We ran HSE on monoclinic Sc2Ge2Se5 (010) in #8 (10.9 Å thin film) and found that its electron affinity is 3.29 eV.
We ran optB86b-vdW on a sheet of YbOBr in P4/nmm (2 layers) and found that its cleavage energy is 0.32 J/m².
We ran LDA on the Hf_Y defect in cubic Laves phase YCo2 in #227 (1 of 8 replaced) (remark: doubtful: it includes the strain energy of another functional's geometry) and found that its substitution energy is -0.50 eV.
We ran EAM (force field) on orthorhombic Ti4Pd3Pt in #42 and found that its bulk modulus is 145 GPa.
We ran HSE12 on tetragonal CoSn4 (110) in #142 (4.3 Å thin film) and found that its work function is 4.48 eV.
We ran SevenNet-0 (machine-learned potential) on monoclinic Pd10CdNi in #12 and found that its formation energy is -0.06 eV per atom.
We ran GGA-PBEsol on rhombohedral YLuO3 (11-20) in #161 (5.7 Å thin film) and found that its electron affinity is 2.07 eV.
When the Zn_Co defect in tetragonal Co2B in #140 (1 of 16 replaced) is calculated with PBEsol+DMFT, the largest lasting moment of a d shell in the paramagnet is 0.468 μB and the largest instantaneous moment of a d shell is 1.496 μB.
We ran LDA on a neutral Se vacancy (site 1 of 3) in Y6BiSe5 in C2/m (36-atom cell, from the pure elements) (remark: doubtful: it includes the strain energy of another functional's geometry) and found that its formation energy is 4.46 eV.
When the (100) surface of Cd2HgS2Te in I-4m2 (4.3 Å film) is calculated with HSE, the surface energy is 0.20 J/m².
We ran optB88-vdW on the N_C defect in tetragonal TiSiC2 in #115 (1 of 16 replaced) (remark: doubtful) and found that its net spin moment of the cell is 0.005 μB and its largest spin moment on one atom is 0.000 μB.
When the (100) surface of TaZn8 in I4/mmm (4.1 Å film) is calculated with PET-OMat-S (machine-learned potential), the surface energy is 0.99 J/m².
When Sr substituting for Zr (6-fold site) in Zr3AlC2 MAX phase in P63/mmc (1 in 18) is calculated with r²SCAN, the substitution energy is 5.31 eV.
We ran r²SCAN on the (110) surface of TaRu3Al2 in P4/mmm (4.3 Å film) and found that its density of states within about 0.2 eV of the Fermi level is 1.139 states/eV per atom.
We ran r²SCAN on the (100) surface of KMnF3 in P21/m (8.8 Å film) (remark: not the ground state) and found that its net magnetic moment is 1.00 μB per atom.
When hexagonal Co3PtNi3 (0001) in #176 (10.2 Å thin film) is calculated with HSE (remark: doubtful), the work function is 4.40 eV.
When the Ta_Ti defect (site 2 of 3) in monoclinic MgTi5Ni6 in #12 (1 of 10 replaced) is calculated with GGA-PBEsol, the substitution energy is 0.60 eV.
We ran GGA-PBEsol on the Fe_Cr defect (next to 3 Al and 9 Cr) in gamma2-Cr5Al8 (1 of 10 replaced) and found that its density of states within about 0.4 eV of the Fermi level is 0.779 states/eV per atom, its spin polarisation near the Fermi level is -2.40 %, its net spin moment of the cell is 3.981 μB and its largest spin moment on one atom is 0.921 μB.
When triclinic Cu3AgNb4O12 in #1 is calculated with SevenNet-0 (machine-learned potential), the shear modulus (Hill average) is 42.17 GPa, the Young's modulus (Hill average) is 115.6 GPa, the highest zone-centre vibration of the computed cell is 814.9 cm⁻¹, the energy of mixing from CuNbO3 and AgNbO3 in the P21/c structure is 16.62 meV/atom, the Poisson's ratio (Hill average) is 0.370 and the longitudinal speed of sound in a polycrystal is 5.808 km/s.
We ran r2SCAN+rVV10 on a neutral Ni vacancy in Ni4AuGa3 in P4/mmm (32-atom cell) and found that its density of states within about 0.4 eV of the Fermi level is 0.465 states/eV per atom.
When trigonal Na3Bi (10-11) in #165 (10.3 Å thin film) is calculated with HSE12s+SOC, the ionization potential is 3.17 eV.
When the Al_In defect in monoclinic Ca2OsInO6 in #14 (1 of 4 replaced) is calculated with r²SCAN (remark: not the ground state), the largest spin moment on one atom is 1.605 μB.
We ran HSE on a (11-20) slab of NiF3 (ca. 10 Å thick) and found that its largest spin moment on one atom is 0.947 μB.
We ran HSE on cubic PtCuAl (110) in #216 (6.1 Å thin film) and found that its density of states within about 0.2 eV of the Fermi level is 0.251 states/eV per atom.
We ran EV93 on a neutral Pd-on-As antisite in CoPd5As in P4/mmm (28-atom cell) and found that its density of states within about 0.4 eV of the Fermi level is 0.832 states/eV per atom, its net spin moment of the cell is 0.000 μB and its largest spin moment on one atom is 2.235 μB.
We ran HSE on Sr3IrN3 in P63/m (remark: doubtful: the average over energy may be far from the value at the Fermi level itself, and can even change the other way) and found that its density of states within about 0.4 eV of the Fermi level is 0.226 states/eV per atom.
When a neutral In-on-Ga antisite in In3GaAs4 in P-4m2 (32-atom cell) is calculated with HSE, the theoretical widest gap near the Fermi level is 0.536 eV and the theoretical gap between filled and empty levels is 0.536 eV. When undoped In3GaAs4 (alloy, F-43m) is measured, the band gap is 0.57 eV (13 K, photoluminescence).
When YZr3Al8 in P3m1 is calculated with r²SCAN, the lattice constant a is 5.325 Å and the lattice constant c is 8.894 Å.
We ran HSE on monoclinic Mg2GaAlIn2O8 in #8 and found that its density is 5.321 g/cm³, its mean distance to the nearest neighbour is 1.940 Å, its lattice constant a is 10.36 Å, its lattice constant b is 6.105 Å, its lattice constant c is 6.030 Å and its β of the conventional cell is 124.6 °.
We ran GGA-PBEsol on trigonal Pt7Ni2 in #162 and found that its transverse speed of sound in a polycrystal is 2.171 km/s and its elastic Debye temperature is 300.1 K.
When a neutral Zr-on-Hf antisite in HfZrSnN in P-6m2 (32-atom cell) is calculated with r²SCAN, the mean outward shift of the defect site's first shell of neighbours is 0.045 Å and the largest shift of a host atom is 0.045 Å.
We ran HSE on BaCaCdAs2 in Cmc21 and found that its theoretical widest gap near the Fermi level is 1.344 eV and its theoretical gap between filled and empty levels is 1.344 eV.